Calculations on ZrMoRu2N2 (P4mm) with MACE-MPA-0 (machine-learned potential) yield a mean atomic volume of 13.0 Å^3/atom. Calculations on GeSc2Te4 (R3m, No. 160) with rVV10 yield a mean atomic volume of 30.3 Å^3/atom. With SevenNet-l3i5 (machine-learned potential), we obtain for kalsilite (KAlSiO4) (P6_3, No. 173) a mean atomic volume of 15.0 Å^3/atom. In experiments on it, the volume is 14.32 Å³/atom (diffraction). With DFT-PBEsol, we obtain for MnFeNiO4 (Imma) a mean atomic volume of 9.8 Å^3/atom. With DFT (LDA), we obtain for gallium(III) antimonide (GaSb) (Fm-3m, No. 225) a mean atomic volume of 23.1 Å^3/atom. Calculations on SnSi4C2Ge3 (Cm) (+1% uniaxial strain along [001]) with DFT-PBEsol yield a mean atomic volume of 17.3 Å^3/atom. With MACE-MPA-0 (machine-learned potential), we obtain for ordered CuS0.5Se0.5 (P3m1, No. 156) a mean atomic volume of 18.8 Å^3/atom. With PET-MAD-S 1.6 (machine-learned potential), we obtain for In2F (P-3m1, No. 164) a mean atomic volume of 20.6 Å^3/atom.